Computed values

## LiKO (Cmce)
r2SCAN meta-GGA results
formation energy from the elements: -1.57 eV atom⁻¹

## ordered Ta1.5Nb0.5Co (Fmm2)
r2SCAN meta-GGA results
formation energy from the elements: -0.16 eV atom⁻¹

## AlMnCo2 (Fm-3m)
r2SCAN meta-GGA results
formation energy from the elements: -0.36 eV atom⁻¹
lab value: AlMnCo2 (alloy, Pm-3m): formation enthalpy = -110.4 kJ/mol, or -0.2861 eV/atom (298 K, high-temperature direct synthesis calorimetry)

## uzonite (As4S5)
r2SCAN+D4 results
formation energy from the elements: -0.16 eV atom⁻¹